First-principles data

formula & space group & case & functional & remark & result & lab value \\
\hline
Al2Y & I4/mmm, #139 & lattice parameters set to Mg2Y values & optB88-vdW & - & computed band gap 0.00 eV & unstrained Al2Y (Fd-3m): band gap 0 eV (a metal, no gap) \\
AgZnVO4 & I-4, #82 & +0.8% equibiaxial strain in (100) & TASK & - & computed band gap 2.91 eV & - \\
BeCdGe2Sb4 & I-4, #82 & - & HSE06 & - & electron effective mass 0.17 m_e & - \\
MgHfN2 & I41/amd & - & SCAN0 & - & computed smallest direct gap 2.727 eV & - \\
InGa4P3As2 & R3m, #160 & - & PBEsol & without LO-TO splitting & highest zone-center phonon 373 cm-1 & - \\
MgPd5As & P4/mmm, #123 & - & MACE-MPA-0 (machine-learned potential) & without LO-TO splitting & highest zone-center phonon 222 cm-1 & - \\
Cs2La2SSe3 & P3m1 & +1.5% biaxial strain in the (0001) plane & r2SCAN & - & energy relative to the unstrained cell 3.488 meV/atom; mean in-plane stress, positive in tension 1.034 GPa & - \\
Ca2AuMg & P4/mmm, #123 & - & BLYP & - & elastic constant C13 30.19 GPa; elastic constant C33 51.56 GPa; elastic constant C44 28.16 GPa; Poisson's ratio (Hill average) 0.285; longitudinal speed of sound in a polycrystal 3.619 km/s; transverse speed of sound in a polycrystal 1.985 km/s & - \\
Hf2CN4 & P-3m1 & - & HISS & - & computed smallest direct gap 4.443 eV & - \\
Ba2Mg2As2O & P63/mmc, #194 & - & PET-OMat-S (machine-learned potential) & - & lowest optical phonon at the zone centre (negative if imaginary) 42.48 cm⁻¹; mean lattice thermal conductivity at 300 K 2.978 W/(m K); lattice thermal conductivity across the c axis at 300 K 3.302 W/(m K); lattice thermal conductivity along the c axis at 300 K 2.332 W/(m K); mean lattice thermal conductivity at 300 K with a single isotope of each element 3.001 W/(m K) & - \\
HI & Cmc21, #36 & at 1 GPa & r2SCAN+D3(BJ) & - & volume 25.3 Å³/atom & HI (C2/c) at ambient pressure: volume 28.91 Å³/atom (diffraction) \\
luzonite-type InGa3N4 & - & +2% axial strain in the [110] direction & MN15-L & - & computed smallest direct gap 1.180 eV & In0.25Ga0.75N (alloy, wurtzite, P63mc): band gap 2.71 eV (film, spectroscopic ellipsometry) \\